Computed values

tetragonal Zr8V (I4/mmm, tetragonal), +3% biaxial strain in (001), no Poisson relaxation by r²SCAN => density of states N(E) averaged over approximately EF ± 0.2 eV 1.547 states/eV per atom, average in-plane stress (tensile positive) 5.450 GPa
TaMo4Ni (P3m1) by vdW-DF2 => density of states N(E) averaged over approximately EF ± 0.2 eV 1.136 states/eV per atom
monoclinic Co6AgCu (C2/m, monoclinic) by PBEsol => density of states N(E) averaged over approximately EF ± 0.2 eV 1.223 states/eV per atom, spin polarization near the Fermi level -75.04 %, largest local spin magnetic moment μ_spin 1.718 Bohr magnetons
tetragonal Ti3Mo4 (I4/mmm, tetragonal) by HSE06 => density of states N(E) averaged over approximately EF ± 0.2 eV 0.735 states/eV per atom, GH 87.83 GPa, aggregate Young's modulus Y (VRH) 227.7 GPa, elastic constant C11 390.2 GPa, elastic constant C12 96.09 GPa, elastic constant C13 112.2 GPa
tetragonal IrCu5 (P4/mmm, tetragonal) by PET-OMAD-S (machine-learned potential) => softest optical mode frequency at q = 0 (negative if unstable) 79.65 cm⁻¹
Y4SeTe2 (R-3m) by MACE-MPA-0 (machine-learned potential) => volume per atom 29.0 Å3/atom
baddeleyite-type TiO2 (P21/c) by PBEsol => volume per atom 9.6 Å3/atom [expt.: volume 8.68 Å³/atom (diffraction)]
orthorhombic SnCl3Br (Pmn21, orthorhombic) by r²SCAN => calculated direct gap Eg,dir 3.723 eV